DFT results

MnZn (P4/mmm) | vdW-DF-cx+SOC (remark: doubtful) | magnetic moment 1.39 μB per atom
HfTiVSe6 (Cm), -1.5% uniaxial strain along [010] | BEEF-vdW | magnetic moment 0.14 μB per atom
Na₂CoSe₂ (Ibam), UUD spin structure | r2SCAN | magnetic moment 0.20 μB per atom
NiO, 2D sheet | HSE06 | magnetic moment 0.00 μB per atom
NiCo₂HfO₆ (R3), under biaxial strain of +2.4% in the (0001) plane | HSE06 | magnetic moment 0.20 μB per atom
UFe2P2 (P4/nmm), +1.5% biaxial strain in the (001) plane | PBEsol+SOC | magnetic moment 0.01 μB per atom
HfTaMn2 (Cmmm) | r2SCAN | magnetic moment 0.13 μB per atom
PuPt2 (Fd-3m) | WC | magnetic moment 1.73 μB per atom
FeMnNi3 (Cmcm), at 7.5 GPa | r2SCAN | magnetic moment 1.77 μB per atom
MoBiF₆ (R3̄) | r2SCAN | magnetic moment 0.38 μB per atom
CrMn₂Ir₃ (Amm2), constrained to the CrIr₃Ru₂ lattice | PBEsol (remark: doubtful) | magnetic moment 0.05 μB per atom
Co₃Pt₂Pd₅ (P4/mmm) | LDA | magnetic moment 0.76 μB per atom
W₂Fe₃Si (P6₃/mmc), UUD spin structure | AM05 | magnetic moment 0.14 μB per atom
UAsTe (P4/nmm), +4.5% (001) biaxial strain, out-of-plane dimension fixed | MS0 | magnetic moment 0.83 μB per atom; vs measured: unstrained UAsTe (I4/mmm): saturation moment per atom = 0.43 μB (magnetization)
CrSeS (P3m1) | LDA (VWN) | magnetic moment 0.70 μB per atom
Y2Mo2O7 (Fd-3m), at 15 GPa | r2SCAN | magnetic moment 0.36 μB per atom
MnPtCu₂ (P4/mmm), at a pressure of 10 GPa | PBEsol | magnetic moment 1.12 μB per atom
FeCSi (C2/m), ferromagnetic order | TM | magnetic moment 0.19 μB per atom
Mn₄N (Pm3̄m), -0.8% strain applied along the [111] axis | PBEsol (remark: doubtful) | magnetic moment 0.31 μB per atom; vs measured: unstrained Mn4N (Pm-3m): saturation moment per atom = 0.2 μB (0 K)
InFeIr₂ (P4/mmm), ordered P4/mmm structure with 67% unlike-atom pairs | r2SCAN | magnetic moment 1.10 μB per atom
Co₂Ag₂CuRh (C2/m) | r2SCAN | magnetic moment 0.79 μB per atom
Cs₂CrClBr₅ (I4mm), under biaxial strain of +1.2% in the (001) plane | AM05 | magnetic moment 0.25 μB per atom
MnCo₄Ga₅ (P4/mmm) | optPBE-vdW | magnetic moment 0.23 μB per atom
rokühnite (H₄FeO₂Cl₂), [001] axis strained by +3%, remaining dimensions unchanged | r2SCAN | magnetic moment 0.44 μB per atom; vs measured: unstrained H4FeO2Cl2 (C2/m): saturation moment per atom = 0.4722 μB (in a saturating field, 4 K, static-field magnetization)
C₆H₁₄Cl₄CoSb₂ (P2₁/c) | r2SCAN+rVV10 | magnetic moment 0.11 μB per atom
EuPt₂C (P6₂22) | PBE+U | magnetic moment 1.75 μB per atom
Mn4Co8ZnIn3 (Pm-3m) | vdW-DF2 | magnetic moment 0.99 μB per atom
FeAu3Cu (C2/c) | PBEsol | magnetic moment 0.63 μB per atom
Hf2CrMn (Fm-3m), -2% uniaxial strain along [111] | r2SCAN | magnetic moment 0.70 μB per atom
Fe₃CoMnNi (P4mm), under biaxial strain of +0.8% in the (001) plane | PBEsol | magnetic moment 1.81 μB per atom
Ce₃Pt₄Ge₂Si₂ (Immm), at a pressure of 6 GPa | MS-B86bl | magnetic moment 0.09 μB per atom
Ca₂HfFeO₆ (Fm3̄m) | WC | magnetic moment 0.20 μB per atom